{"formula": "Al4InBN6", "sg": "P3m1", "xc": "PBEsol", "V/N [Å³/atom]": 10.5}
{"formula": "InZn2LiTe4", "sg": "I-42m", "case": "0.5 GPa", "xc": "CHGNet 0.3.0 (machine-learned potential)", "V/N [Å³/atom]": 31.1}
{"formula": "W2NbCN2", "sg": "P3m1", "case": "2 GPa", "xc": "PBEsol", "V/N [Å³/atom]": 12.2}
{"formula": "PbSiGe2", "sg": "Cm", "case": "ordered P1 structure with 50% unlike-atom pairs", "xc": "PET-OMat-S (machine-learned potential)", "V/N [Å³/atom]": 27.3}
{"formula": "rhombohedral BiFeO3", "sg": "R3c", "case": "+1% uniaxial strain along [0001]", "xc": "r2SCAN", "remark": "not the ground state", "V/N [Å³/atom]": 12.7, "expt.": "unstrained BiFeO3 (R3c): volume 12.48 Å³/atom (diffraction)"}
{"formula": "SnHf5N8", "sg": "R-3m", "case": "-2% biaxial strain in the (0001) plane", "xc": "MACE-MPA-0 (machine-learned potential)", "V/N [Å³/atom]": 12.9}
{"formula": "Pb2SSe", "sg": "Pmm2", "case": "+1% uniaxial strain parallel to [010]", "xc": "PBE", "V/N [Å³/atom]": 29.0}
{"formula": "In8Ni2AuAg", "sg": "P422", "xc": "PBEsol", "V/N [Å³/atom]": 19.8}
{"formula": "Nb3TaN4", "sg": "P-6m2", "case": "+0.75% uniaxial strain parallel to [0001]", "xc": "PBEsol", "V/N [Å³/atom]": 10.7}
{"formula": "La2CdSiO6", "sg": "P4/mmm", "xc": "MACE-MPA-0 (machine-learned potential)", "V/N [Å³/atom]": 12.8}
{"formula": "TiSi", "sg": "Cmmm", "xc": "SCAN", "V/N [Å³/atom]": 14.6}
{"formula": "AlInO3", "sg": "R3c", "case": "+1% uniaxial strain parallel to [1-100]", "xc": "SevenNet-0 (machine-learned potential)", "V/N [Å³/atom]": 10.6}
{"formula": "GaAlNAs", "sg": "Pmm2", "case": "+1.5% biaxial strain in the (001) plane", "xc": "PET-OMat-S (machine-learned potential)", "V/N [Å³/atom]": 16.8}
{"formula": "Al2YLaO6", "sg": "R32", "xc": "PBE", "V/N [Å³/atom]": 10.9}
{"formula": "SnSbBr", "sg": "P3m1", "xc": "optB88-vdW", "V/N [Å³/atom]": 32.7}
{"formula": "CoPdSi4", "sg": "P4/mmm", "xc": "r2SCAN", "V/N [Å³/atom]": 14.0}
{"formula": "L12 Ag3Au", "sg": "Pm-3m", "xc": "PBE", "V/N [Å³/atom]": 17.8}
{"formula": "VTaH", "sg": "Cm", "case": "under biaxial strain of -3% in the (001) plane", "xc": "optB88-vdW", "V/N [Å³/atom]": 11.1}
{"formula": "In2Al4NSb5", "sg": "P3m1", "case": "at 1.5 GPa", "xc": "MACE-MPA-0 (machine-learned potential)", "V/N [Å³/atom]": 27.8}
{"formula": "HfZrGe2O8", "sg": "P422", "xc": "PBEsol", "V/N [Å³/atom]": 10.2}
{"formula": "Ir2WNbO8", "sg": "Pm", "xc": "vdW-DF", "V/N [Å³/atom]": 11.8}
{"formula": "wurtzite GaP", "sg": "P63mc", "xc": "PBE", "V/N [Å³/atom]": 20.9, "expt.": "GaP (F-43m): volume 20.24 Å³/atom (diffraction)"}
{"formula": "ZrNiLi2O4", "sg": "C2/m", "xc": "rigid-ion Morse (force field)", "V/N [Å³/atom]": 10.2}
{"formula": "rutile FeF2", "xc": "PBE", "remark": "doubtful: it relaxed to a cell whose proportions differ from the given one's by over 8%", "V/N [Å³/atom]": 12.6, "expt.": "volume 12.16 Å³/atom (diffraction)"}